Compound & Space group & System & Method & Remark & Highest-frequency Γ mode without LO–TO splitting [cm⁻¹] & experimental value \\
\hline
columbite titanium dioxide & - & +5.4% shear strain between [001] and [100] & DFT-r2SCAN & without LO-TO splitting & 822 & unstrained TiO2 (rutile, P42/mnm): highest zone-centre phonon = 826 cm⁻¹ (single crystal, B2g mode) \\
RbClF & I4/mmm & on the lattice of CsClF & DFT-PBEsol & without LO-TO splitting & 405 & - \\
PtRh$_3$ & Cmmm, No. 65 & on the lattice of PtPd3 & DFT-r2SCAN & without LO-TO splitting & 199 & - \\
Zr3S4Te2 & P3m1 & -1% biaxial strain in the (0001) plane & rVV10 & without LO-TO splitting & 317 & - \\
α-Bi$_2$SeO$_5$ & Aem2, No. 39 & - & PET-OMat-S+D3(BJ) (machine-learned potential) & without LO-TO splitting & 777 & - \\
Zn$_4$Ag$_4$Ge & I4/mmm, No. 139 & - & MACE-MPA-0 (machine-learned potential) & without LO-TO splitting & 146 & - \\
β-molybdenum disilicide & P6$_2$22, No. 180 & +2.4% biaxial strain in the (10-10) plane & BEEF-vdW & without LO-TO splitting & 388 & unstrained MoSi2 (I4/mmm): highest zone-centre phonon = 440 cm⁻¹ (Raman scattering) \\
KCuCl$_2$ & I-42d, No. 122 & +1.5% biaxial strain in the (001) plane, other dimensions held & DFT-r2SCAN & without LO-TO splitting & 255 & - \\